Calculated properties

## 3R-TaS$_2$, +1% (0001) biaxial strain
r²SCAN+rVV10 results
density of states within about 0.2 eV of the Fermi level: 0.774 states/eV per atom
mean Fermi velocity: 2.594 10⁵ m/s
energy relative to the unstrained cell: 3.203 meV/atom
mean in-plane stress, positive in tension: 2.710 GPa

## tetragonal Al1 Hg2 Li1 Se4 (I$\bar{4}$), +3% (110) biaxial strain
TASK results
calculated smallest direct gap: 1.819 eV

## WC-type NbN (P$\bar{6}$m2), -2% uniaxial deformation along [11$\bar{2}$0]
r²SCAN+D3(BJ) results
calculated band gap: 0.00 eV
experiment: unstrained NbN (phase not stated): band gap 0 eV (a metal, no gap)

## SrCuPb (P63/mmc)
hybrid DFT (HSE06) results
remark: doubtful: it relaxed to a cell whose proportions differ from the given one's by over 8%
density of states within about 0.2 eV of the Fermi level: 0.783 states/eV per atom

## monoclinic As1 Au1 S2 (Pm)
HSE06+D3 results
calculated band gap: 1.15 eV

## NaCuC2 (P4/mmm)
rev-vdW-DF2 results
lowest optical phonon at the zone centre (negative if imaginary): 101.6 cm⁻¹

## hexagonal CdS, -1% uniaxial deformation along [11$\bar{2}$0]
DFT (r2SCAN) results
calculated smallest direct gap: 1.590 eV
experiment: unstrained CdS (P63mc): band gap 2.4 eV (295 K)

## Li2MgH4 (I4/mmm)
evGW@r²SCAN results
calculated band gap: 5.34 eV

## cubic CmPt$_2$ (Fd$\bar{3}$m)
DFT-LDA results
magnetic moment: 2.29 μB/atom

## rhombohedral ordered In$_{0.4}$Al$_{0.6}$P (R$\bar{3}$m)
DFT-LDA results
density of states within about 0.2 eV of the Fermi level: 0.440 states/eV per atom

## cubic F6 Li1 Sb1 (Fm$\bar{3}$m)
PET-MAD-S 1.6 (machine-learned potential) results
volume: 14.9 Å³/atom

## Zn3ZrTi2N6 (P31m)
DFT (PBEsol) results
longitudinal speed of sound in a polycrystal: 6.861 km/s
transverse speed of sound in a polycrystal: 3.195 km/s
elastic Debye temperature: 481.9 K

## monoclinic ordered Rb$_{0.5}$K$_{0.5}$TlCu$_2$Te$_2$ (C2/m)
DFT (PBEsol) results
remark: doubtful
electron effective mass: 0.37 m_e

## BaMg2O3 (Immm), at 8 GPa
GW (G0W0@r²SCAN) results
calculated band gap: 5.11 eV

## tetragonal H4 Mg2 Pd1 (I4/mmm)
DFT (PBEsol) results
volume: 8.9 Å³/atom

## rhombohedral Ba2 Rh2 Zn1 (R$\bar{3}$m)
MVS results
density of states within about 0.2 eV of the Fermi level: 0.656 states/eV per atom

## rhombohedral Cd2 O6 Sr1 Te1 (R$\bar{3}$)
hybrid DFT (HSE06) results
lowest optical phonon at the zone centre (negative if imaginary): 77.50 cm⁻¹

## trigonal As2 Ba3 (P$\bar{3}$m1)
hybrid DFT (HSE06) results
calculated smallest direct gap: 0.883 eV

## monoclinic Cl1 Po1 (C2/m)
rev-vdW-DF2 results
remark: doubtful: it includes the strain energy of another functional's geometry
formation energy: -0.51 eV/atom

## monoclinic Cu2 In1 (C2/c), +1.2% (010) biaxial strain
DFT (r2SCAN) results
longest distance from In to its first shell of neighbours: 2.942 Å
strain normal to the (010) plane: -1.278 %

## tetragonal Au1 Ti2 (I4/mmm)
HISS results
volume: 16.8 Å³/atom

## Ru2AgCu3 (Amm2), at 3 GPa
PET-OMat-S (machine-learned potential) results
lowest optical phonon at the zone centre (negative if imaginary): 55.96 cm⁻¹

## monoclinic Be1 Br1 Cl3 Cu2 (Cm), -1.6% (010) biaxial strain
DFT (r2SCAN) results
remark: without LO-TO splitting
highest zone-center phonon: 541 cm-1

## rhombohedral Co2 Fe1 La1 (R$\bar{3}$m)
DFT (r2SCAN) results
magnetic moment: 1.19 μB/atom

## tetragonal Te1 Zn1 (P4$_2$/mnm)
DFT (r2SCAN) results
volume: 30.1 Å³/atom
experiment: Te1 Zn1 (F-43m): volume 28.22 Å³/atom (diffraction)

## tetragonal Ca1 In1 La2 N1 (P4/mmm)
BLYP results
remark: doubtful: it includes the strain energy of another functional's geometry
formation energy: -0.95 eV/atom

## tetragonal O8 Ta1 Ti2 Y1 (I$\bar{4}$m2)
DFT (PBEsol) results
remark: without LO-TO splitting
highest zone-center phonon: 889 cm-1

## tetragonal Bi3 Ga1 Mn2 (P$\bar{4}$m2)
DFT (r2SCAN) results
density of states within about 0.2 eV of the Fermi level: 0.522 states/eV per atom
spin polarisation near the Fermi level: -32.97 %
largest spin moment on one atom: 4.168 μB

## monoclinic Cu1 In4 Sb1 (C2/m)
DFT (PBEsol) results
longitudinal speed of sound in a polycrystal: 2.941 km/s
transverse speed of sound in a polycrystal: 1.262 km/s
elastic Debye temperature: 147.4 K

## CuAu-ordered Ga$_{0.5}$Al$_{0.5}$N (P$\bar{4}$m2)
DFT (r2SCAN) results
lattice constant a: 3.140 Å
lattice constant c: 4.425 Å
density: 4.745 g/cm³
mean distance to the nearest neighbour: 1.906 Å
shortest distance from Ga to another atom: 1.951 Å

## monoclinic H$_2$CdO$_2$, +3% (001) biaxial strain
DFT (PBEsol) results
lowest optical phonon at the zone centre (negative if imaginary): 70.61 cm⁻¹
mean electronic relative permittivity: 3.628
long-wavelength refractive index (mean over directions): 1.905
experiment: unstrained H2CdO2 (P-3m1): refractive index 1.7 (at 589 nm, least principal value)

## tetragonal ordered Sr$_{0.75}$Ca$_{0.25}$Br$_2$ (I4/mmm)
GW (G0W0@r²SCAN) results
calculated smallest direct gap: 6.301 eV